DFT results

At the MACE-MPA-0 (machine-learned potential) level, Zr3Nb2O10 in C2/m, no. 12 (-0.8% axial strain in the [100] direction) shows a volume per atom of 11.1 A^3/atom.
At the PET-MAD-S 1.6 (machine-learned potential) level, TaNbO5 in P2/m (+2.4% biaxial strain in the (001) plane) shows a volume per atom of 18.7 A^3/atom.
According to DFT-PBE, ordered Hf0.5Zr0.5O2 in I-4m2, no. 119 has a volume per atom of 14.4 A^3/atom.
At the DFT-PBE level, Fe3Co2Ni in Cmmm, no. 65 shows a volume per atom of 11.5 A^3/atom.
At the PET-MAD-S 1.6 (machine-learned potential) level, ordered Sn0.25Ge0.75 in R3m, no. 160 shows a volume per atom of 26.1 A^3/atom.
According to RPBE, AuCuSn2 in P-3m1, no. 164 (biaxial ε∥ = +3%, (0001) plane) has a volume per atom of 23.2 A^3/atom.
At the SevenNet-l3i5 (machine-learned potential) level, ordered Na0.5Li0.5Se in P63/mmc, no. 194 shows a volume per atom of 22.8 A^3/atom.
According to DFT-PBEsol, Y3ScO6 in R3, no. 146 has a volume per atom of 14.6 A^3/atom.
According to SevenNet-l3i5 (machine-learned potential), SnSi3O8 in Imm2 has a volume per atom of 9.1 A^3/atom.
According to DFT-PBEsol, fluorite titanium dioxide has a volume per atom of 9.1 A^3/atom. In the lab, TiO2 (P42/mnm) shows a volume of 10.41 Å³/atom (diffraction).
At the DFT-PBEsol level, Nb (niobium) in Im-3m, no. 229 shows a volume per atom of 17.4 A^3/atom. Measurements on it find a volume of 18.07 Å³/atom (diffraction).
At the DFT-PBE level, PdIr in R-3m, no. 166 (biaxial ε∥ = -2.4%, (0001) plane) shows a volume per atom of 14.3 A^3/atom.
At the DFT-PBEsol level, ordered Ni2Ge0.5Si0.5 in Pmn21, no. 31 shows a volume per atom of 11.0 A^3/atom.
At the PET-OMat-S (machine-learned potential) level, HfW2Mo3N6 in P-3m1, no. 164 (under 8 GPa pressure) shows a volume per atom of 10.1 A^3/atom.
At the DFT-PBEsol level, ordered Sn0.1Si0.4Ge0.5 in I-4m2, no. 119 shows a volume per atom of 22.5 A^3/atom.
At the DFT-PBE level, Li2SnF6 (lithium hexafluorostannate) in P-31m, no. 162 (+1% axial strain in the [11-20] direction) shows a volume per atom of 11.4 A^3/atom.
According to PET-OMat-S (machine-learned potential), LiPt6Pd in P4/mmm (-2% uniaxial strain along [001]) has a volume per atom of 14.9 A^3/atom.
At the DFT-PBEsol level, PtNi3GeSi3 in Pm shows a volume per atom of 13.0 A^3/atom.
At the r2SCAN+D3(BJ)-ATM level, TiSnTe4 in P2/m, no. 10 (+1% axial strain in the [010] direction) shows a volume per atom of 30.7 A^3/atom.
At the DFT-PBEsol level, rock-salt strontium oxide shows a volume per atom of 16.9 A^3/atom. When it is measured, the volume is 14.99 Å³/atom (diffraction).
At the AM05 level, Al3As2Sb in I-4m2, no. 119 shows a volume per atom of 25.0 A^3/atom.
At the CHGNet 0.3.0+D3(BJ) (machine-learned potential) level, SnSSe in P3m1, no. 156 (biaxial ε∥ = +1.2%, (0001) plane) shows a volume per atom of 23.6 A^3/atom.
According to DFT-PBE, LuGaO3 in C2/m, no. 12 has a volume per atom of 12.5 A^3/atom.
At the DFT (r2SCAN) level, YScLa2O6 in P-3m1 shows a volume per atom of 16.2 A^3/atom.